DFT results

| Compound | Space group | System | Functional | Theoretical band gap [eV] | measured |
|---|---|---|---|---|---|
| monoclinic Ta2TiNi3Al18 | C2, monoclinic | - | HSE06 | 0.00 | - |
| Fe4Si3Ge | Im-3m | - | SCAN | 0.00 | - |
| Pd2AgSn4 | R-3m | (10-11) surface, 3.7 Å film | r²SCAN+D3(BJ) | 0.00 | - |
| (11-20)-oriented rhombohedral CsO3Br surface | R3m, rhombohedral | film 6.4 angstroms in thickness | HSE06 | 6.30 | - |
| CuIn | I4/m | (100) surface, 4.7 Å film | HSE06 | 0.00 | - |
| orthorhombic CdSnO3 | - | - | HSE06 | 2.53 | band gap = 3.0 eV (powder) |
| rhombohedral Sb2SSe2 | R3m, rhombohedral | ultrathin sheet, number of layers: 2 | HSE03 | 0.59 | Sb2SSe2 (alloy, Pnma): band gap = 1.25 eV (nanostructure, optical absorption) |
| ZrVMoGe2 | Pmc21 | - | GGA-PBEsol | 0.00 | - |